Within mBEEF, intermetallic Ta5Mn (Cmmm, orthorhombic) (remark: doubtful: it includes the strain energy of another functional's geometry) is found to have a heat of formation of 0.0 eV/atom. Within HSE12s, the (100) surface of Fe3Pt2Ni (C2/m) (12.8 Å film) is found to have a computed electronic band gap of 0.0 eV. Sn replacing Fe in calcite-type BFeO3 (on 1 of 8 sublattice sites) was studied in AM05 (remark: doubtful: it includes the strain energy of another functional's geometry), where its substitutional energy equals -0.6 eV. intermetallic VWIrRh5 (Amm2, orthorhombic) was studied in HSE06, where its longitudinal sound velocity v_l (polycrystalline) equals 6.164 km/s, its shear sound speed (polycrystalline) equals 3.398 km/s and its Debye temperature Θ_D from the average sound velocity equals 472.5 K. Within PET-OMAD-S (machine-learned potential), GeSi4 (I41/amd, tetragonal) is found to have a cell volume per atom of 20 Å^3/atom. Neutral H at an interstitial site in potassium zinc oxide K2Zn3O4 (C2/c, monoclinic) (vs. pure elements, 36 atoms/cell) was studied in r2SCAN+rVV10, where its E_f equals 1.4 eV. the intermetallic MnFe2Ni3(100) surface (P4/nmm, tetragonal) (10.4 Å thick film) was studied in PBEsol, where its vacuum work function equals 4.6 eV. the CsS2SeTi(100) surface (P-1, triclinic) (10.8 Å thick film) was studied in HSE06, where its computed minimum direct band gap equals 1.957 eV. Within PBEsol, MgPt4PdSb (P4/mmm) is found to have a DOS within ~0.4 eV of E_F of 0.431 states/eV per atom. Within HSE06, MnO5Se2 (C2/c, monoclinic) is found to have a cell volume per atom of 15 Å^3/atom. In experiments on MnO5Se2 (Pbcn), the volume is 14.21 Å³/atom (diffraction). Mn substituting for Ir (site 1 of 3) in MgSc6Ir5 (C2/m) (1 in 10) was studied in r2SCAN+rVV10, where its DOS within ~0.4 eV of E_F equals 0.497 states/eV per atom. The (101) face of barium aluminum germanide BaAl2Ge2 (I4/mmm, tetragonal) (8.1 Å thick film) was studied in EV93, where its vacuum work function equals 3.5 eV. Within HSE06, the CMgN2(010) surface (Pnma, orthorhombic) (8.1 Å thick film) is found to have a surface energy γ of 0.7 J/m². Within HSE06+D3(BJ), neutral Li at an interstitial site in AsSb3Te3 (C2/m, monoclinic) (calculated in a cell of 42 atoms) is found to have a DOS within ~0.4 eV of E_F of 0.302 states/eV per atom. Within HSE06, intermetallic LaCoIr (Imma, orthorhombic) is found to have a heat of formation of -0.2 eV/atom. Ge replacing N (4-fold site) in H3I3N2 (P21/m, monoclinic) (on 1 of 8 sublattice sites) was studied in r2SCAN+D3(BJ), where its net μ_spin per cell equals 1 μB and its highest spin magnetic moment among all atomic sites equals 0.290 μB. Within HSE06, the lanthanum scandium bismuth phosphide La2Sc2Bi2P (I4/mmm, tetragonal) is found to have a DOS within ~0.2 eV of E_F of 0.647 states/eV per atom. the intermetallic Y3ScAg2(110) surface (P4/mmm, tetragonal) (10.1 Å thick film) was studied in r2SCAN, where its mean nearest-neighbour distance equals 3.046 Å, its film thickness measured between the outermost atomic centers equals 7.818 Å and its shortest interatomic distance d_min equals 3.001 Å. A 2D slab of AsCdISr (R-3m, rhombohedral) (2L) was studied in HSE06+D3, where its cleavage energy E_cl equals 0.1 J/m². Ag replacing Mg in trirutile-type MgO6Ta2 (on 1 of 4 sublattice sites) was studied in r2SCAN, where its lattice parameter a equals 4.749 Å, its cell parameter along the c axis equals 9.282 Å, its average of the 6 shortest interatomic distances from the doping site equals 2.237 Å and its relative change in mean atomic volume equals 2.038 %. The (11-20) face of uranium vanadium oxide UV2O6 (P-31m, trigonal) (9.9 Å thick film) was studied in HSE06, where its net magnetic moment μ equals 0.4 μB/atom. A neutral vacancy on the Co sublattice (7-fold site) in niobium cobalt antimonide Nb4Co5Sb5 (I-4, tetragonal) (calculated in a cell of 28 atoms) was studied in r2SCAN+rVV10, where its computed largest eigenvalue gap in the neighborhood of the Fermi level equals 0.743 eV and its computed E_LUMO − E_HOMO equals 0.000 eV. Within r2SCAN, the intermetallic CrIr2Rh(100) surface (I-4m2, tetragonal) (3.8 Å thick film) (remark: doubtful) is found to have a surface energy γ of 2.6 J/m². Within HSE06, Ge4S3SnTe2 (R3m, rhombohedral) is found to have a computed minimum direct band gap of 0.452 eV.